Simulation summary

formula, space group, functional, remark, highest zone-center phonon [cm⁻¹], experimental value
O5Sb2Ti, #11, HSE06, without LO-TO splitting, 940, -
GaLiO6Ti2, #146, r²SCAN, without LO-TO splitting, 799, -
Pb2TiGeO6, Fm-3m, HSE06, without LO-TO splitting, 803, -
Rh2Si3Te3, R-3, HSEsol, without LO-TO splitting, 431, -
I8Rb2Sn4Te, #87, HSEsol, without LO-TO splitting, 137, -
O3PbV, #11, r2SCAN+U, without LO-TO splitting, 903, "O3PbV (P4mm): highest zone-centre phonon 876 cm⁻¹ (powder, unpolarized Raman)"
B4 magnesium oxide, -, r²SCAN, without LO-TO splitting, 539, "MgO (rocksalt, Fm-3m): highest zone-centre phonon 396 cm⁻¹ (single crystal, 300 K, infrared spectroscopic ellipsometry)"
BaMn4O12Sr3, #187, r2SCAN+U, without LO-TO splitting, 796, -
Fe3Li2Na4O16P4, #2, r2SCAN+U, without LO-TO splitting, 1131, -
La3NO5Th, #164, HSE06, without LO-TO splitting, 608, -
Nb3O6Sc, #193, r2SCANh, without LO-TO splitting, 727, -
SrO2, I4/mmm, PBE0, without LO-TO splitting, 978, "highest zone-centre phonon 865 cm⁻¹ (powder, Raman)"
rhombohedral BiFeO3, R3c, r2SCAN+U+rVV10, without LO-TO splitting, 663, "highest zone-centre phonon 525 cm⁻¹ (rhombohedral R3c, bulk sample, E mode, Raman spectroscopy)"
O3TlY, #185, r²SCAN, without LO-TO splitting, 586, -
ScIn(OCN)2(OH)4, #1, HSE06, without LO-TO splitting, 3824, -
Fe4WO9, P-1, r2SCAN+U, without LO-TO splitting, 886, -